Task: estimate the PBEsol result for Cd$_2$PI (P3m1) (+3% uniaxial strain parallel to [11-20]).
Answer: average volume per atom 31.2 Å³/atom

Task: estimate the mBJ result for Al3InN4 (Cm) (-1.5% uniaxial strain along [010]) (remark: doubtful).
Answer: hole effective mass m$_h$* harmonically averaged over directions 1.196 m_0

Q: What does PBE give for WVTiGe$_6$ (P2) (+1.2% uniaxial strain parallel to [010])?
A: The average volume per atom is 15.5 Å³/atom.

Q: What does revPBE give for gallium antimonide (GaSb) (remark: without LO-TO splitting)?
A: The highest phonon wavenumber at q = 0 (without LO–TO splitting) is 208 cm-1.
In experiments on it, the highest zone-centre phonon is 225.6 cm⁻¹ (zinc blende, Raman scattering).

Q: What does PBE give for ReRh (P4/mmm) (-1% uniaxial strain along [110])?
A: The average DOS within approximately ±0.2 eV of the Fermi level is 0.931 states/eV per atom, the mean magnitude of the group velocity on the Fermi surface is 5.116 10⁵ m/s, the energy relative to the unstrained structure is 1.496 meV per atom and the uniaxial stress (+ tensile, − compressive) is -3.292 GPa.

Task: estimate the PBE result for TaZr$_2$TiSi$_4$ (Pmm2) (uniaxially strained by +2.4% along [010], zero transverse strain).
Answer: average DOS within approximately ±0.2 eV of the Fermi level 0.548 states/eV per atom, energy relative to the unstrained structure 6.812 meV per atom and uniaxial stress (+ tensile, − compressive) 5.348 GPa

Task: estimate the PBEsol result for magnesium orthosilicate (Mg$_2$SiO$_4$) (Fd-3m) (uniaxially strained by -2.4% along [110], zero transverse strain).
Answer: low-frequency dielectric constant 7.5
Experimentally, unstrained Mg2SiO4 (forsterite, Pnma) has a static permittivity of 6.2 (at 1 MHz).

Q: What does PBE give for ordered PbS0.25Se0.25Te0.5 (#25) (biaxial ε∥ = -0.8%, (001) plane)?
A: The calculated direct band gap is 0.423 eV.

Q: What does rSCAN give for In2GaAsSb2 (P3m1)?
A: The formation energy per atom is -0.26 eV per atom.

Task: estimate the r2SCAN result for Ga2AlN3 (P63mc) (+3.38% shear strain between [0001] and [11-20]).
Answer: calculated direct band gap 2.918 eV
Experimentally, Ga2AlN3 (alloy, P63mc) has a band gap of 4.09 eV (film, photoluminescence peak).

Task: estimate the PBE result for open-framework silicon (Si24) (under biaxial strain of -1.5% in the (001) plane).
Answer: lowest q = 0 optical phonon frequency ν$_{opt}$ (minus sign if imaginary) 56.82 cm-1

Q: What does GFN1-xTB (tight binding) give for ordered Zr$_{0.25}$Ti$_{0.75}$N (R-3m) (under biaxial strain of +0.8% in the (0001) plane)?
A: The average volume per atom is 9.5 Å³/atom.